DFT results

At the r2SCAN+D3(BJ)+SOC level, Sn<sub>2</sub>Ti [I4/mcm] shows a cell volume per atom of 22.2 Å³ per atom.
At the DFT-PBEsol level, white tin (Sn) (ε<sub>biax</sub> = -2% in the (110) plane) shows a lowest zone-center optical phonon frequency (negative if imaginary) of 42.92 1/cm, a λ<sub>e</sub>-ph of 0.697 and an electron mean free path at 300 K of 10.11 nm. Measurements on unstrained Sn (I41/amd) find an electron–phonon coupling constant of 0.72 (inversion of superconducting tunnelling spectra).
According to DFT-r2SCAN, CF<sub>2</sub>N<sub>2</sub>Sr<sub>2</sub> [P-3m1] (uniaxial [1-100] strain of -0.5%) (remark: without LO-TO splitting) has a highest phonon wavenumber at q = 0 (without LO–TO splitting) of 2121 1/cm.
According to DFT (LDA), AgCsMgTe<sub>2</sub> [I-4m2] has a cell volume per atom of 30.5 Å³ per atom.
At the r2SCAN+D3(BJ)-ATM level, MgO<sub>6</sub>Zn<sub>5</sub> [C222] shows a calculated minimum direct energy gap of 1.577 eV.
At the PET-OMat-S (machine-learned potential) level, ordered In<sub>0.2</sub>Al<sub>0.8</sub>As<sub>0.2</sub>P<sub>0.2</sub>Sb<sub>0.6</sub> [Cm] shows an incompressibility of 54 GPa.
At the vdW-DF2 level, HgPb<sub>2</sub>S<sub>6</sub>Sn<sub>3</sub> [Cm] shows a ΔH<sub>f</sub> of -0.54 eV per atom.
According to DFT-HSE06, CaHMgP [P4/nmm] has a calculated bandgap energy of 1.79 eV.
According to LDA (VWN), Sr2Ag [Pnnm] (at 4 GPa) has a density of states N(E) averaged over approximately E<sub>F</sub> ± 0.2 eV of 0.717 states/eV per atom.
According to DFT-HSE06, Ag<sub>2</sub>RuSc<sub>3</sub> [P4/mmm] (remark: doubtful: it includes the strain energy of another functional's geometry) has a ΔH<sub>f</sub> of -0.50 eV per atom.
At the PBEsol+U level, cubic spinel Zn2GeO4 [Fd-3m] shows a calculated bandgap energy of 2.02 eV. Measurements on Zn2GeO4 (willemite, R-3) find a band gap of 4.6 eV.
According to DFT-PBEsol, CdZn3S4 [P-4m2] has a ΔH<sub>f</sub> of -0.77 eV per atom.
At the DFT-PBEsol level, Ca4PAsI2 [P2/m] shows an average high-frequency dielectric constant of 6.412 and a directionally averaged long-wavelength refractive index of 2.532.
At the DFT-PBEsol level, Zr2TaC3 [Immm] shows an intrinsic resistivity at 300 K of 16.8 μΩ cm.
At the HSE06+D3(BJ) level, H<sub>2</sub>LiN [P-42<sub>1</sub>m] shows a calculated bandgap energy of 5.51 eV.
According to r2SCAN+rVV10, AlMoNiRu [F-43m] has a cell volume per atom of 13.5 Å³ per atom.
According to DFT (LDA), CaMgZnAl [F-43m] (at 1.5 GPa) has a density of states N(E) averaged over approximately E<sub>F</sub> ± 0.2 eV of 0.293 states/eV per atom and a ⟨v<sub>F</sub>⟩ of 9.225 10⁵ m/s.
According to optPBE-vdW, ordered Mg<sub>0.8</sub>Zn<sub>0.2</sub>S<sub>0.6</sub>Se<sub>0.4</sub> [R3m] (ε<sub>biax</sub> = +0.5% in the (0001) plane) has a cell volume per atom of 24.1 Å³ per atom.
According to PET-OMAD-S (machine-learned potential), Pb<sub>3</sub>STe<sub>3</sub>Zn [Amm2] has a G<sub>VRH</sub> of 16.62 GPa, an E<sub>Hill</sub> of 42.85 GPa, a VRH Poisson's ratio of 0.289, a polycrystalline longitudinal sound velocity of 2.755 km/s, a transverse sound velocity v<sub>t</sub> of the polycrystalline aggregate of 1.500 km/s and a Debye temperature (elastic) of 158.6 K.
At the DFT-HSE06 level, CGa<sub>2</sub>Ru<sub>2</sub>Y [P4/mmm] shows a lowest zone-center optical phonon frequency (negative if imaginary) of 106.5 1/cm.
At the DFT-r2SCAN level, AlCuZn2 [P63/mmc] shows a D<sub>calc</sub> of 6.359 g/cm^3, an average nearest-neighbor distance of 2.520 Å, an a-axis lattice constant of 4.152 Å, a lattice constant c of 7.740 Å and a mean distance between the aluminum site and the 8 closest atoms of 2.684 Å.
According to PBEsol+DMFT, MgO<sub>4</sub>Ru [P2/c] has a largest screened d-shell local moment in the paramagnetic phase of 0.685 μB, a maximum instantaneous local moment of a d shell of 1.819 μB and a quasiparticle mass renormalization of 1.542.
According to TPSSh, wurtzite GaSb has a calculated minimum direct energy gap of 0.659 eV. As measured, GaSb (P63mc) has a band gap of 0.84 eV (nanostructure, monochromated valence EELS onset).
At the DFT-PBEsol level, SrCaF2Br2 [P-1] shows a G<sub>VRH</sub> of 9.79 GPa, an E<sub>Hill</sub> of 26.13 GPa, a VRH Poisson's ratio of 0.335, a polycrystalline longitudinal sound velocity of 3.325 km/s and a transverse sound velocity v<sub>t</sub> of the polycrystalline aggregate of 1.658 km/s.